[MGGAC] orthorhombic Cs2NiPdRb2Se4 (space group #25): calculated band gap Eg = 1.2 eV
[r²SCAN] rhombohedral CdCu2Sc4Zn (space group #166), +0.75% biaxial strain in the (0001) plane: density of states within about 0.2 eV of the Fermi energy = 0.718 states/eV per atom, energy relative to the unstrained structure = 1.198 meV/atom, average in-plane stress (tensile positive) = 1.336 GPa
[HSE06+D3(BJ)] triclinic C12H10Cl2HgN2O4 (space group #2), at 2 GPa (remark: doubtful): directionally averaged hole effective mass (harmonic mean) = 1.693 m0
[HSE] hexagonal zinc monosulfide (space group #186): calculated band gap Eg = 3.4 eV; vs observed: ZnS (phase not stated): band gap 3.54 eV (bulk)
[evGW0@r2SCAN] SiH8 (space group I-4m2), at 1 GPa: calculated smallest valence-to-conduction band gap at the same k-point = 11.34 eV
[vdW-DF-cx] monoclinic Nb2O12Y5 (space group #12), +2% biaxial strain in the (001) plane: density of states within about 0.4 eV of the Fermi energy = 0.093 states/eV per atom
[BEEF-vdW] hexagonal CaINSr (space group #186): formation energy = -1.2 eV per atom
[PET-OMat-S (machine-learned potential)] Ag3P11 (space group Cm): atomic volume = 21 Å³/atom; vs observed: volume 20.31 Å³/atom (diffraction)